Calculated properties

We ran PET-OMAD-S (machine-learned potential) on AlNb$_{4}$Ti$_{5}$ in P4/mmm, #123 and found that its lowest optical phonon frequency at Γ (imaginary shown as negative) is 38.33 cm⁻¹. We ran optPBE-vdW on TlSc$_{3}$ in Pm$\bar{3}$m, #221 and found that its lowest optical phonon frequency at Γ (imaginary shown as negative) is 115.4 cm⁻¹. When Sn$_{5}$S$_{2}$Se$_{2}$Te in C2/m, #12 is calculated with PET-OMat-S (machine-learned potential), the lowest optical phonon frequency at Γ (imaginary shown as negative) is -86.30 cm⁻¹. When Au$_{3}$Ge in I4/mmm, #139 is calculated with DFT-r2SCAN, the lowest optical phonon frequency at Γ (imaginary shown as negative) is 30.46 cm⁻¹. When Pt2HgSn4 in R-3m is calculated with PET-OMAD-S (machine-learned potential), the lowest optical phonon frequency at Γ (imaginary shown as negative) is 35.99 cm⁻¹. We ran MACE-MPA-0 (machine-learned potential) on Ni$_{3}$Co$_{3}$Fe in P6$_{3}$/m, #176 and found that its lowest optical phonon frequency at Γ (imaginary shown as negative) is 144.3 cm⁻¹. We ran rVV10 on C$_{14}$H$_{24}$N$_{2}$NiO$_{15}$P$_{4}$ in C2/c, #15 (at 4 gigapascals) and found that its lowest optical phonon frequency at Γ (imaginary shown as negative) is 51.30 cm⁻¹. When Al$_{2}$NiCo in P4/mmm, #123 is calculated with DFT-PBEsol, the lowest optical phonon frequency at Γ (imaginary shown as negative) is 187.3 cm⁻¹. When In$_{2}$Cu$_{2}$Pd$_{3}$ in C2/m, #12 is calculated with PET-OMat-S (machine-learned potential), the lowest optical phonon frequency at Γ (imaginary shown as negative) is 77.08 cm⁻¹. We ran DFT-r2SCAN on ZnCd$_{2}$Mg$_{3}$Te$_{6}$ in P3m1, #156 and found that its lowest optical phonon frequency at Γ (imaginary shown as negative) is 20.17 cm⁻¹. When Ga$_{5}$NiMoTa in Pmm2, #25 is calculated with SevenNet-l3i5 (machine-learned potential), the lowest optical phonon frequency at Γ (imaginary shown as negative) is 70.41 cm⁻¹. When CuNi$_{2}$Zr$_{3}$ in Cmmm, #65 is calculated with SevenNet-l3i5 (machine-learned potential), the lowest optical phonon frequency at Γ (imaginary shown as negative) is -68.88 cm⁻¹. When AlInP$_{2}$ in P$\bar{4}$m2, #115 (uniaxially strained by +3% along [001]) is calculated with DFT-PBEsol, the lowest optical phonon frequency at Γ (imaginary shown as negative) is 98.04 cm⁻¹, the average high-frequency dielectric constant is 9.642 and the direction-averaged n(0) is 3.105. Experiment gives AlInP2 (alloy, F-43m) a refractive index of 2.9251 (film, at 1735.21 nm, spectroscopic ellipsometry at 1.735 µm). When NiMoB$_{2}$ in Pnma, #62 is calculated with SevenNet-l3i5 (machine-learned potential) (remark: doubtful: it relaxed to a cell whose proportions differ from the given one's by over 8%), the lowest optical phonon frequency at Γ (imaginary shown as negative) is 77.89 cm⁻¹. When CdH2F4 in Fddd is calculated with PET-MAD-S 1.6 (machine-learned potential), the lowest optical phonon frequency at Γ (imaginary shown as negative) is 33.21 cm⁻¹. We ran HSE06+D3 on CO2 in Pbcn (at 4.5 GPa) and found that its lowest optical phonon frequency at Γ (imaginary shown as negative) is -43.45 cm⁻¹. We ran PET-OMAD-S (machine-learned potential) on Sn2GePb in P-6m2 and found that its lowest optical phonon frequency at Γ (imaginary shown as negative) is 19.58 cm⁻¹. When SnCr$_{3}$ in Pm$\bar{3}$n, #223 is calculated with DFT-PBEsol, the lowest optical phonon frequency at Γ (imaginary shown as negative) is 93.15 cm⁻¹. When ReUB$_{3}$ in P6$_{3}$/mmc, #194 (uniaxially strained by +0.8% along [11$\bar{2}$0]) is calculated with MACE-MPA-0 (machine-learned potential), the lowest optical phonon frequency at Γ (imaginary shown as negative) is 106.6 cm⁻¹. We ran DFT-PBEsol on SnPb$_{2}$ZnS$_{4}$ in C2/m, #12 and found that its lowest optical phonon frequency at Γ (imaginary shown as negative) is -45.98 cm⁻¹. We ran DFT-PBEsol on In$_{2}$Mn in P4/mmm, #123 and found that its lowest optical phonon frequency at Γ (imaginary shown as negative) is 84.43 cm⁻¹. When In$_{2}$Cu$_{2}$AgAu$_{2}$ in C2/m, #12 is calculated with PET-OMAD-S (machine-learned potential), the lowest optical phonon frequency at Γ (imaginary shown as negative) is 39.51 cm⁻¹. When C$_{6}$H$_{15}$N$_{3}$O$_{7}$ in P2$_{1}$, #4 (at 3 gigapascals) is calculated with PET-OMat-S+D3(BJ) (machine-learned potential), the lowest optical phonon frequency at Γ (imaginary shown as negative) is -44.60 cm⁻¹. When CdPb$_{4}$S$_{5}$ in I4, #79 is calculated with DFT-PBEsol, the lowest optical phonon frequency at Γ (imaginary shown as negative) is 43.98 cm⁻¹.